DFT results

Crystal & Space group & Theory & Bulk modulus [GPa] & observed \\
\hline
Ba$_2$As & R$\bar{3}$m & r²SCAN+rVV10 & 13 & - \\
Al$_2$CS & I$\bar{4}$2d & r²SCAN+rVV10 & 123 & - \\
tetradymite-type Sb$_2$Te$_2$Se & - & r²SCAN+D4 & 28 & bulk modulus 44 GPa (powder, high-pressure X-ray diffraction) \\
LiOH·H$_2$O & C2/m & r2SCAN & 37 & - \\